First-principles data

K2Li2TeSe3 in P3m1 (at 0.5 GPa) was studied in HSE06@PBE, where its calculated minimum direct energy gap equals 1.277 eV.
m-ZrO2 (uniaxially strained by +2% along [001], zero transverse strain) was studied in PBEsol, where its calculated minimum direct energy gap equals 3.658 eV. As measured, unstrained ZrO2 (monoclinic, P21/c) has a smallest direct gap of 5.3 eV (electron energy loss spectroscopy).
Within HSE06@PBE, 3C-GeC is found to have a calculated minimum direct energy gap of 4.571 eV.
cubic HfSrO3 in Pm-3m (+1.6% [110] uniaxial strain) was studied in GW (G0W0 from PBEsol), where its calculated minimum direct energy gap equals 5.705 eV. Experimentally, HfSrO3 (Pnma) has a band gap of 6.1 eV (film, spectroscopic ellipsometry).
Within PBEsol0, Al2ScLuO6 in I-42m is found to have a calculated minimum direct energy gap of 5.479 eV.
Within HSE06, antiperovskite Ca3SnO in Pm-3m is found to have a calculated minimum direct energy gap of 0.314 eV.
MgNa4Te2Cl2 in I4/mmm was studied in r2SCAN, where its calculated minimum direct energy gap equals 1.932 eV.
ordered Ga0.5Al0.5N in P4/mmm (uniaxially strained by -3% along [001], zero transverse strain) was studied in GW (G0W0 from PBE), where its calculated minimum direct energy gap equals 3.023 eV.
Within LDA, Al2Sc3InN6 in Cm (with the lattice vectors of InGa3Al2N6) is found to have a calculated minimum direct energy gap of 3.033 eV.
beta-AlGaO3 was studied in HSE06@PBE, where its calculated minimum direct energy gap equals 4.843 eV. In the lab, AlGaO3 (alloy, R-3c) shows a band gap of 6.45 eV (film, XPS energy-loss onset).
Within LDA, Bi2S3 in Pnma (-2% [010] uniaxial strain) is found to have a calculated minimum direct energy gap of 1.214 eV. In experiments on Bi2S3 (Pnma), the smallest direct gap is 1.7 eV (electrodeposited film).
Within optB88-vdW, wurtzite ZnSe in P63mc (+1% (0001) biaxial strain) is found to have a calculated minimum direct energy gap of 1.147 eV. As measured, unstrained ZnSe (wurtzite, P63mc) has a band gap of 2.8 eV (300 K, direct).
Within optB88-vdW, InScY6N8 in P2/m is found to have a calculated minimum direct energy gap of 0.531 eV.
Al4GaInN6 in Cm (+0.8% (100) biaxial strain) was studied in HSE06@PBE, where its calculated minimum direct energy gap equals 3.687 eV.
Within HSE06@PBE, SnGeSi2O8 in Imm2 (+1% [010] uniaxial strain) is found to have a calculated minimum direct energy gap of 4.609 eV.
HfZr2SiO8 in Amm2 was studied in HSE06, where its calculated minimum direct energy gap equals 5.180 eV.
Within LDA, GaScYN3 in P3m1 is found to have a calculated minimum direct energy gap of 1.642 eV.
Within HSE06, rutile GeO2 in P42/mnm is found to have a calculated minimum direct energy gap of 3.535 eV. As measured, it has a band gap of 4.6 eV (rutile, single crystal, spectroscopic ellipsometry).
Within HSE06, trigonal Se in P3221 is found to have a calculated minimum direct energy gap of 1.808 eV. Experiment gives it a smallest direct gap of 1.95 eV (at an unstated temperature).
Within PBE+U, wurtzite ZnO is found to have a calculated minimum direct energy gap of 1.530 eV. Measurements on it find a band gap of 3.4 eV.
BaSrZr2O6 in Amm2 (-0.5% biaxial strain in the (001) plane) was studied in vdW-DF-cx, where its calculated minimum direct energy gap equals 3.484 eV.
Within HSE06, 8H-ZnS is found to have a calculated minimum direct energy gap of 3.418 eV. When it is measured, the band gap is 3.83 eV (8H).
SnS2 in Fd-3m was studied in GW (G0W0 from PBE), where its calculated minimum direct energy gap equals 1.975 eV. Experiment gives SnS2 (P-3m1) a smallest direct gap of 2.88 eV (optical measurement).
Within r2SCAN, TiMnO3-II (-0.75% (0001) biaxial strain) is found to have a calculated minimum direct energy gap of 1.271 eV.
cubic perovskite SnPbO3 was studied in GW (G0W0 from PBE), where its calculated minimum direct energy gap equals 3.716 eV. As measured, SnPbO3 (Fd-3m) has a band gap of 2.8 eV (powder, UV-vis diffuse reflectance).
rock salt BaO in Fm-3m was studied in HSE06, where its calculated minimum direct energy gap equals 3.364 eV. When it is measured, the smallest direct gap is 3.98 eV (NaCl type, single crystal, 2 K, direct gap at X point).
AlPO4 in P21 (-3% (010) biaxial strain) was studied in HSE06@PBE, where its calculated minimum direct energy gap equals 7.403 eV.
Within GW (G0W0 from PBE), NaLiClBr in R3m (-2.25% uniaxial strain along [0001]) is found to have a calculated minimum direct energy gap of 7.125 eV.
HfO2 in P42/nmc (-3% biaxial strain in the (001) plane) was studied in GW (G0W0 from LDA), where its calculated minimum direct energy gap equals 6.608 eV. In the lab, unstrained HfO2 (phase not stated) shows a smallest direct gap of 5.9 eV.
Zn2GeSiN4 in P21 (uniaxially strained by -3% along [100], zero transverse strain) was studied in HSE06@PBE, where its calculated minimum direct energy gap equals 4.053 eV.
MgGeSn2N4 in C2 (under +4.5% shear between [001] and [010]) was studied in PBE, where its calculated minimum direct energy gap equals 0.914 eV.
rutile TiO2 was studied in HSE06, where its calculated minimum direct energy gap equals 3.391 eV. Experiment gives TiO2 (P42/mnm) a smallest direct gap of 3.2 eV (rutile).